Calculated properties

[PBEsol] Co2Pd3Ni2 (R3m), (11-20) surface, 6.5 Å film: density of states within about 0.2 eV of the Fermi level = 1.263 states/eV per atom, spin polarisation near the Fermi level = -70.08 %, largest spin moment on one atom = 2.088 μB
[HSEsol] LaCu2Sb2S2O4 (No. 139), neutral Cu vacancy (V_Cu), 44 atoms per supercell: density of states within about 0.4 eV of the Fermi level = 0.230 states/eV per atom
[WC] Fe2TlSe2 (No. 139), Cu-on-Fe substitution (Cu_Fe), on 1 of 10 sublattice sites: net spin moment of the cell = 30.89 μB, largest spin moment on one atom = 3.120 μB
[r²SCAN+SOC] InAu3Sn3(10-11) slab (No. 148), 13.1-Å-thick slab: density of states within about 0.2 eV of the Fermi level = 0.418 states/eV per atom
[MACE-MPA-0+D3(BJ) (machine-learned potential)] Ga5P2As2Sb(1 0 0) slab (No. 5), 17.9-Å-thick slab: surface energy = 1.10 J/m2
[HSE06] Ba2HfS4 (No. 11), P-on-S substitution (P_S) (site 1 of 3), on 1 of 16 sublattice sites: calculated widest gap near the Fermi level = 1.564 eV, calculated gap between filled and empty levels = 1.281 eV, net spin moment of the cell = 1 μB, largest spin moment on one atom = 0.483 μB
[PBEsol] CsLiTeCl6 (No. 149), neutral Cl vacancy (V_Cl), 27 atoms per supercell: calculated gap between filled and empty levels = 0.625 eV
[PET-OMat-S (machine-learned potential)] CsRbK2Ca4Sb4 (No. 107): formation energy = -0.80 eV/atom
[HSE06@PBE] Ta3NbN4O4 (No. 8): calculated band gap = 3.38 eV
[PBEsol] SrGeF, slab model of the (11-20) surface, slab thickness of about 8 Å, indexed in the ordered cell, Ge atoms nearest the surface replaced with Sn: calculated band gap = 0.30 eV
[r²SCAN] Cu3Ag3Sn2Sb2 (No. 6): formation energy = 0.13 eV/atom
[WC] Au3Cu2(1 1 0) slab (No. 139), 4.0-Å-thick slab: work function = 5.05 eV
[PBEsol] Pd2AuAgSn4 (P-3m1): bulk modulus = 101 GPa
[r²SCAN] RbKPt2O4(0 1 0) slab (No. 38), 7.1-Å-thick slab: work function = 3.76 eV
[PBEsol] ZrPd3Ge3Si (No. 6), neutral Si-on-Ge antisite defect (Si_Ge) (next to 4 Ge, 5 Pd and 1 Zr), 32 atoms per supercell: density of states within about 0.4 eV of the Fermi level = 0.460 states/eV per atom
[MACE-MPA-0 (machine-learned potential)] AuCu5 (No. 189), neutral Cu vacancy (V_Cu) (next to 2 Au and 10 Cu), 36-atom host supercell, Cu-rich regime: formation energy = 0.86 eV
[PBEsol] Ba2SrAu (No. 123), La-on-Ba substitution (La_Ba), on 1 of 16 sublattice sites: substitution energy = 0.24 eV
[r²SCAN] Zr4RhGe (I422), (100) surface, 13.1 Å film: work function = 3.16 eV
[PBEsol] CsICl6 (No. 166), neutral Cs vacancy (V_Cs), relative to the pure elements, supercell of 32 atoms: formation energy = 5.35 eV
[r²SCAN] V2O3 (Ia-3): density of states within about 0.4 eV of the Fermi level = 0.475 states/eV per atom, spin polarisation near the Fermi level = 99.99 %, largest spin moment on one atom = 1.774 μB; vs lab value: ordered moment 0.4 μB (cubic bixbyite, for V, 4 K, neutron powder diffraction)
[HSE06] TaCoGe (No. 216), Ni-on-Co substitution (Ni_Co), on 1 of 8 sublattice sites (remark: doubtful: it includes the strain energy of another functional's geometry): substitution energy = 0.47 eV
[PBEsol+DMFT] Ta2V2CN3 (No. 156): largest lasting moment of a d shell in the paramagnet = 0.386 μB, largest instantaneous moment of a d shell = 1.770 μB
[r²SCAN] AlB2N2P(1 0 0) slab (No. 119), 4.5-Å-thick slab: surface energy = 1.81 J/m2
[HSE06] Sr2SiO4(0 1 0) slab (No. 70), 10.2-Å-thick slab: calculated smallest direct gap = 3.929 eV